Calculated properties

Q: What does r2SCAN meta-GGA give for Nb5Ta2 (R-3m)?
A: The mean atomic volume is 18 Å³ per atom.

Q: What does HSE06 hybrid DFT give for Si4GeSn3 (P-43m)?
A: The Poisson's ratio (Hill) is 0.223, the Vickers hardness predicted by an empirical model is 7.059 GPa, the v_L (polycrystal) is 5.468 km s⁻¹, the polycrystalline shear wave velocity is 3.265 km s⁻¹ and the Debye temperature Θ_D from the average sound velocity is 365.0 K.

Q: What does DFT (PBEsol) give for BaCaBeN2 (Cmcm)?
A: The m_h* (harmonic average over directions) is 0.651 m_e and the highest Γ-point phonon frequency of the simulation cell is 1212 cm-1.

Q: What does optB86b-vdW give for FrOsF6 (R-3m)?
A: The maximum local spin moment is 2.174 μ_B.

Q: What does r2SCAN meta-GGA give for Nb3W3Mo3Mn2Fe (Imm2) (remark: doubtful)?
A: The avg. distance from Fe to its 8 NNs is 2.705 angstrom.

Task: estimate the HSE06 hybrid DFT result for K2CaH3F (Immm) (-0.5% biaxial strain in the (001) plane).
Answer: longest H–X distance (X = first-shell neighbor) 2.298 angstrom and strain along the (001) plane normal 0.275 %

Task: estimate the PET-OMat-S (machine-learned potential) result for InGaO3 II (-0.8% biaxial strain in the (11-20) plane).
Answer: κ_l,avg (300 K) 16.73 W m⁻¹ K⁻¹, phonon thermal conductivity κ_ph in the plane normal to c at room temperature 18.69 W m⁻¹ K⁻¹, κ_ph ∥ c at room temperature 12.82 W m⁻¹ K⁻¹ and direction-averaged lattice contribution to the thermal conductivity at room temperature with every element isotopically pure 16.80 W m⁻¹ K⁻¹

Q: What does r²SCAN+SOC give for HfTi2InC (P4/mmm)?
A: The mean atomic volume is 16 Å³ per atom.

Q: What does SevenNet-0 (machine-learned potential) give for MgY2ScP (P4/mmm)?
A: The B_0 is 56 GPa.

Task: estimate the vdW-DF-C09 result for CsSnH (P21/m).
Answer: lowest zone-center optical phonon frequency (negative if imaginary) 51.99 cm-1

Task: estimate the SOGGA11 result for NbMo4Pt2Ru (P-4m2).
Answer: ΔH_f -0.3 eV per atom

Task: estimate the PET-MAD-S 1.6 (machine-learned potential) result for SnGe4C (P3m1).
Answer: ΔH_f 0.5 eV per atom

Task: estimate the MS2 result for NbIrTiAl (F-43m) (remark: not the ground state).
Answer: calculated E_gap 0.0 eV

Task: estimate the DFT (PBEsol) result for CsCdCl3 (P63/mmc).
Answer: ΔH_f -1.6 eV per atom
In experiments on CsCdCl3 (6-layer polytype, P63/mmc), the formation enthalpy is -873 kJ/mol, or -1.81 eV/atom (powder, 298.1 K, solution calorimetry).

Q: What does HSE06 hybrid DFT give for PtNi4 (I4/m) (-3% uniaxial strain along [110])?
A: The net magnetization is 0.8 μB per atom.

Task: estimate the rVV10 result for SO2Cl2 (Fdd2) (at 4 GPa).
Answer: lowest zone-center optical phonon frequency (negative if imaginary) -54.66 cm-1

Q: What does MACE-MPA-0 (machine-learned potential) give for Sc2TiSiC (P4/mmm)?
A: The mean atomic volume is 16 Å³ per atom.

Task: estimate the r2SCAN meta-GGA result for PtN2 (Pa-3) (+2.4% biaxial strain in the (001) plane) (remark: doubtful).
Answer: static dielectric constant 23

Q: What does r²SCAN+D4 give for AgTlO2 (C2/m)?
A: The mean atomic volume is 16 Å³ per atom.

Task: estimate the SevenNet-0 (machine-learned potential) result for Sc2HfO (Cmmm).
Answer: mean atomic volume 18 Å³ per atom

Q: What does rSCAN give for AuPd2 (Fm-3m)?
A: The average DOS within approximately ±0.4 eV of the Fermi level is 1.728 states/eV per atom.

Task: estimate the HSE12s result for ZrNbN2 (P4/mmm) (remark: doubtful: the cell and its end members may not have kept one structure).
Answer: ΔH_mix relative to ZrN (Fm-3m) and NbN (Fm-3m) 24.39 meV/atom

Task: estimate the HSE06 hybrid DFT result for Ti2NiAl3 (P3m1).
Answer: average DOS within approximately ±0.2 eV of the Fermi level 0.405 states/eV per atom

Q: What does r²SCAN+SOC give for Na2CdSnCl6 (R3)?
A: The ΔH_f is -1.6 eV per atom.